First-principles data

TPSSh run on CsAsH₂ (No. 8), neutral As vacancy, 48-atom cell finished: largest on-site spin moment = 0.015 μ_B
r2SCAN meta-GGA run on scheelite-type SrMoO4 (I41/a), H substituting for O, 12.5% H (remark: doubtful: differences from other cells or methods may come from unequal k-meshes, smearings or other settings) finished: largest on-site spin moment = 0.455 μ_B
r2SCAN meta-GGA run on (112̄0) UKF₆ surface (No. 148), 7.7 Å film finished: largest on-site spin moment = 0.860 μ_B
DFT-LDA run on HoSI (Pmmn) finished: largest on-site spin moment = 3.978 μ_B
HSE06 hybrid DFT run on (001) SnCr₄S₈ surface (No. 216), 15.0 Å film finished: largest on-site spin moment = 2.984 μ_B
MS0 run on γ-MnO2 (C2/m) (remark: not the ground state) finished: largest on-site spin moment = 2.736 μ_B; vs observed: MnO2 (P42/mnm): ordered moment = 2.34 μB (for Mn)
LDA+SOC run on Fe2MnSnN (P4/mmm) finished: largest on-site spin moment = 0.036 μ_B
r2SCAN meta-GGA run on Rb2LiCrI6 (P-3m1), (10-10) surface, 13.6 Å film finished: largest on-site spin moment = 3.195 μ_B
HSE06 hybrid DFT run on (010) Ga₂Co₃Mn surface (No. 65), 11.9 Å film finished: largest on-site spin moment = 3.549 μ_B
vdW-DF-C09 run on Mn₂InBiO₆ (No. 146) finished: largest on-site spin moment = 4.012 μ_B
GAM run on ordered Sb₂S₀.₅Te₂.₅, P replacing Te (site 3 of 3) in a sheet, 1 in 10 finished: largest on-site spin moment = 0.158 μ_B
r2SCAN+rVV10 run on MnCaSrO₄ (No. 107) finished: largest on-site spin moment = 2.511 μ_B
LDA+U run on V₂Al₂O₇ (No. 15) finished: largest on-site spin moment = 1.031 μ_B
GGA-PBEsol run on Lu2Si2O7 (C2/m), Ta substituting for Lu, 1 in 6 (remark: doubtful: two programs disagree under PBEsol) finished: largest on-site spin moment = 0.939 μ_B
r2SCAN meta-GGA run on NiMgO₂ (No. 47) finished: largest on-site spin moment = 1.578 μ_B
r2SCAN+rVV10 run on MnMg₃N₃ (No. 63) finished: largest on-site spin moment = 1.712 μ_B
HSE06 hybrid DFT run on (001) CrAsTe surface (No. 198), 9.4 Å film finished: largest on-site spin moment = 3.271 μ_B
HSE06 hybrid DFT run on (001) VMo₂O₆ surface (No. 136), 4.2 Å film finished: largest on-site spin moment = 2.150 μ_B
r2SCAN+rVV10 run on NiGeO3 (R-3) finished: largest on-site spin moment = 1.685 μ_B
r2SCAN meta-GGA run on CuMnBiSe3 (P21/m), (010) surface, 7.8 Å film (remark: not the ground state) finished: largest on-site spin moment = 4.415 μ_B
HSE06 hybrid DFT run on V₂Mo₂Se₇Te (No. 8) finished: largest on-site spin moment = 1.439 μ_B
MVS run on PuI₃ (No. 63), two-dimensional structure, 2 layers finished: largest on-site spin moment = 4.995 μ_B
DD-RSH-CAM run on PdBa₄P₂ (No. 122), Co replacing Pd, 1 in 4 finished: largest on-site spin moment = 2.075 μ_B
GAM run on RhMnTiGe, slab cut parallel to the (110) plane, about 13 Å thick (remark: doubtful) finished: largest on-site spin moment = 3.348 μ_B
TASK run on CrCa₃N₃ (No. 63), neutral Ca vacancy (site 1 of 2), 28-atom cell (remark: doubtful: differences from other cells or methods may come from unequal k-meshes, smearings or other settings) finished: largest on-site spin moment = 0.991 μ_B
PBEsol+SOC run on NaNpCO5 (Pmn21) (remark: doubtful: the moment doesn't fit the electron count, so bands are partly filled on this k-mesh) finished: largest on-site spin moment = 1.753 μ_B, maximum absolute local orbital moment = 1.794 μ_B
rMS-RPBEl run on Heusler FeCo2Ge (Fm-3m) finished: largest on-site spin moment = 3.035 μ_B
r2SCAN meta-GGA run on tetragonal WO₃ (No. 130), Au replacing W, 1 in 8 (remark: doubtful) finished: largest on-site spin moment = 0.603 μ_B
DFT-LDA run on MoO₃-II, Bi replacing Mo, 12.5% Bi (remark: doubtful: differences from other cells or methods may come from unequal k-meshes, smearings or other settings) finished: largest on-site spin moment = 0.466 μ_B
DFT-LDA run on CrIr3 (Pm-3m) finished: largest on-site spin moment = 1.349 μ_B
HSE06 hybrid DFT run on SnMnSe₄ (No. 10), two-dimensional structure, 3 layers finished: largest on-site spin moment = 3.773 μ_B
GGA-PBEsol run on CuSrBa (No. 1), Zn replacing Cu (site 2 of 2), 1 in 12 finished: largest on-site spin moment = 0.016 μ_B